NbRhAl2 (space group Cmmm, #65) / DFT-LDA / calculated E_gap 0.00 eV
MgPd3Cu2, slab cut parallel to the (10-10) plane, ~7 Å slab cut parallel to {211} of the cubic parent structure, with Ag occupying the outermost Cu sites / r2SCAN meta-GGA / calculated E_gap 0.00 eV
frankdicksonite (BaF2), (110) surface plane, 8.7 Å thick / HSE06 hybrid DFT / calculated E_gap 7.32 eV; vs observed: bulk BaF2 (Fm-3m): band gap 10.6 eV (probably a direct gap, at 298 K, by two-photon absorption)
YIr2B2 (space group Fddd), (010) surface, 4.6 Å film / HSE12 / calculated E_gap 0.00 eV
CdGeN2 (space group Pna21, #33) / HSE06 hybrid DFT / calculated E_gap 2.30 eV
Ba2Nb2O7 (space group C2/m), (110) surface, 12.4 Å film / HSE06 hybrid DFT / calculated E_gap 5.56 eV
WMo2O6 (100) surface (space group P42/mnm, #136), 7.4 Å thick / r2SCAN meta-GGA / calculated E_gap 0.00 eV
Sc2TiRu3Si3 (space group Amm2), (010) surface, 11.6 Å film / DFT (PBEsol) / calculated E_gap 0.00 eV
ordered CoGe0.2Si0.8 (space group P4/m, #83) / BEEF-vdW / calculated E_gap 0.00 eV
BiAlO3, (001) film, about 10 Å thick (on the ordered crystal's own axes) / HSE06 hybrid DFT / calculated E_gap 2.99 eV
BaTiV2O8 (space group C2/m, #12) / HSE06 hybrid DFT / calculated E_gap 3.87 eV
Ir3Cu2 (10-11) surface (space group R-3m, #166), 9.2 Å thick / HSE06 hybrid DFT / calculated E_gap 0.00 eV
Y2C (space group Fd-3m), (001) surface, 7.7 Å film / r2SCAN meta-GGA / calculated E_gap 0.00 eV; vs observed: bulk Y2C (R-3m): band gap 0 eV (metallic, no gap)
Sc3NiIn2 (space group P4/mmm, #123) / PBEsol+DMFT / calculated E_gap 0.00 eV
double perovskite Ba2CdTeO6 (110) surface, 5.9 Å thick / r2SCAN+D3(BJ)-ATM / calculated E_gap 1.47 eV; vs observed: bulk Ba2CdTeO6 (I4/m): band gap 3.3 eV (powder, diffuse reflectance)
Co2GaGe (space group Fm-3m), (110) surface, 4.0 Å film / HSE12s / calculated E_gap 0.00 eV
FeSi, (110) film, about 14 Å thick, with Os for the outermost Fe / HISS / calculated E_gap 0.00 eV
Ir3ZnGa2 (space group P4/mmm) / TM / calculated E_gap 0.00 eV
Y4N3 (space group R-3m, #166) / HSE06 hybrid DFT / calculated E_gap 0.00 eV
Na3Ba3As2Bi, (10-10) film, about 7 Å thick (on the ordered crystal's own axes), with Sr for the outermost Ba / HISS / calculated E_gap 0.58 eV
YC (010) surface (space group C2/m, #12), 8.7 Å thick / DFT (PBEsol) / calculated E_gap 0.00 eV
IrRh3 (space group Pm-3m), (111) surface, 6.6 Å film / HSE12s / calculated E_gap 0.00 eV
ordered In0.4Al0.6P0.4As0.6 (space group Imm2, #44) / HSE06 hybrid DFT / calculated E_gap 1.82 eV
In2Al2Se3S (space group Cm) / HSE06 hybrid DFT / calculated E_gap 0.00 eV